Compound	Space group	System	lab value	Method	Remark	Result
W2NCl8	P-1	-1% biaxial strain in the (001) plane	-	rev-vdW-DF2	-	volume per atom 23.9 Å^3/atom
cubic LiPtCd2	Fm-3m, no. 225	-	-	WC	-	calculated E_g 0.00 eV
tetragonal TiAlN2	P4/mmm, no. 123	-	-	PET-OMat-S (machine-learned potential)	-	elastic stiffness coefficient c44 145.1 GPa
4H-BaMnO3	P63/mmc, no. 194	-	BaMnO3 (R-3m): volume = 12.93 Å³/atom (diffraction)	PBEsol	not the ground state	volume per atom 12.5 Å^3/atom